DFT results

- Sr4O3F2 in C2/m: PBEsol+D3 electron effective mass 0.46 m0
- tetragonal Sc3Ni2Cd in P4/mmm, tetragonal: HSE calculated band gap 0.00 eV
- 3R-LaCuO2: HSE (remark: without LO-TO splitting) highest optical phonon frequency at Γ 643 cm⁻¹ [experimental value: highest zone-centre phonon 652 cm⁻¹ (3-layer polytype, powder, Raman)]
- orthorhombic Cs2Li4Br3Cl3 in I222, orthorhombic: r²SCAN formation energy from the elements -2.01 eV per atom